[HSE06 hybrid DFT] tetragonal LaYAgMg [P4mm]: density of states N(E) averaged over approximately E_F ± 0.2 eV = 0.686 states/eV per atom, avg. Fermi velocity v_F = 3.620 10⁵ m/s
[optB88-vdW] CsCdTlCl6 [P312], +1.5% biaxial strain in the (0001) plane, other dimensions held: calculated E_g^dir = 2.360 eV
[PET-OMat-S (machine-learned potential)] tetragonal BaSr3Pd [I4mm]: lowest optical phonon frequency at Γ (imaginary shown as negative) = 43.95 cm-1
[SevenNet-0 (machine-learned potential)] rhombohedral RbReCl6 [R-3]: lowest optical phonon frequency at Γ (imaginary shown as negative) = 25.68 cm-1
[r2SCAN+D4] tetragonal Ga4Al2P3As3 [P-4m2]: lowest optical phonon frequency at Γ (imaginary shown as negative) = 61.42 cm-1, mean clamped-ion dielectric constant = 9.319, polarization-averaged long-wavelength refractive index = 3.053
[SG4] cubic Ba4Pt [Pm-3m]: formation energy = -0.31 eV/atom
[DFT (PBEsol)] Y4SiSeS2 [P2/m]: Debye temperature (elastic) = 389.6 K
[r2SCAN meta-GGA] tetragonal MoNi [P4/mmm]: formation energy = 0.06 eV/atom
[HSE06 hybrid DFT] orthorhombic CsRbHgGeSe4 [I222]: hole effective mass (harmonic mean over directions) = 0.744 m₀, excess enthalpy over a mechanical mixture of I-42m Rb2HgGeSe4 and I-42m Cs2HgGeSe4 = 1.753 meV/atom
[HSE06 hybrid DFT] BaN6 [P21/m] (remark: doubtful: two programs disagree under PBEsol): formation energy = -0.10 eV/atom; vs measured: formation enthalpy = -0.0326 eV/atom
[DFT (PBEsol)] tetragonal TaPt3Zn2 [P4/mmm], on the lattice of VPt3Zn2 (remark: without LO-TO splitting): maximum zone-center phonon frequency (no LO-TO splitting) = 240 cm-1
[PET-OMat-S (machine-learned potential)] MgCdO2 [R3m]: bulk modulus K = 98 GPa
[DFT (PBEsol)] monoclinic Rh2Co3Ni [C2/m], -1% uniaxial strain along [001]: lowest optical phonon frequency at Γ (imaginary shown as negative) = 128.5 cm-1
[evGW0@r2SCAN] orthorhombic Sb2Se3 [Pnma], -3% biaxial strain in the (010) plane: calculated E_g^dir = 1.314 eV; vs measured: unstrained Sb2Se3 (Pnma): smallest direct gap = 1.22 eV
[DFT (PBEsol)] TiAu2 [P4/nmm]: lowest optical phonon frequency at Γ (imaginary shown as negative) = 75.14 cm-1, basal-plane resistivity due to electron-phonon scattering at 300 K = 11.27 μΩ·cm, c-axis electron-phonon resistivity at 300 K = 36.73 μΩ·cm, electron-phonon coupling strength λ = 0.224, mean free path l_e of conduction electrons at 300 K = 10.70 nm
[DFT (PBEsol)] tetragonal TiAgAu [I4mm]: net spin moment = 0.12 μ_B/atom
[HSE06 hybrid DFT] rhombohedral ordered Ti0.5Hf0.5C [R-3m], on the lattice of TiVC2 (remark: without LO-TO splitting): maximum zone-center phonon frequency (no LO-TO splitting) = 885 cm-1
[r2SCAN meta-GGA] tetragonal La2NiPd [P4/mmm] (remark: doubtful): avg. Fermi velocity v_F = 4.316 10⁵ m/s
[HSE06 hybrid DFT] monoclinic BaPbTi3O8 [Cm]: maximum zone-centre vibrational frequency of the computational cell = 708.2 cm-1
[HSE06 hybrid DFT] CsBe4P3 [P4/mmm], at 16 GPa: calculated band-gap energy = 0.97 eV
[vdW-DF3-opt2] tetragonal CsNaS [P4/nmm]: cell volume per atom = 29.4 Å3/atom; vs measured: volume = 30.43 Å³/atom (diffraction)
[DFT (PBEsol)] trigonal ordered Ge0.25Si0.75 [P3m1], -1.2% biaxial strain in the (0001) plane: E_strained − E_unstrained = 4.085 meV/atom, direction-averaged in-plane stress σ_ip (positive for tension) = -2.689 GPa
[PET-OMat-S (machine-learned potential)] hexagonal CaNiCuSi [P63mc]: cell volume per atom = 17.4 Å3/atom
[PBEsol+D3(BJ)] monoclinic Cu2SbPS8 [C2]: cell volume per atom = 21.4 Å3/atom
[HSE06 hybrid DFT] SrAlSi [Cmcm], on the lattice of CaAlSi: density of states N(E) averaged over approximately E_F ± 0.2 eV = 0.355 states/eV per atom
[PET-MAD-S 1.6 (machine-learned potential)] tetragonal MgZr3 [I4/mmm], +1.5% biaxial strain in the (001) plane, other dimensions held (remark: without LO-TO splitting): maximum zone-center phonon frequency (no LO-TO splitting) = 232 cm-1
[OFR2] hexagonal TaVB4 [P6/mmm]: density of states N(E) averaged over approximately E_F ± 0.2 eV = 0.388 states/eV per atom
[PET-OMat-S (machine-learned potential)] rhombohedral ordered BiTe0.5S0.5 [R3m]: lowest optical phonon frequency at Γ (imaginary shown as negative) = -31.15 cm-1
[DFT (PBEsol)] tetragonal Pt4Pd3In [I4/mmm]: lowest optical phonon frequency at Γ (imaginary shown as negative) = 73.63 cm-1
[rMS-RPBEl] tetragonal Hf4CoAg [P4/mmm]: cell volume per atom = 18.9 Å3/atom
[r2SCAN meta-GGA] tetragonal Ca2CrO4 [I4/mmm]: density of states N(E) averaged over approximately E_F ± 0.2 eV = 0.341 states/eV per atom, spin polarization P close to the Fermi level = 100 %, maximum site-projected spin moment = 1.709 Bohr magnetons
[DFT (PBEsol)] rhombohedral ordered MgSe0.8Te0.2 [R3m]: bulk modulus K = 45 GPa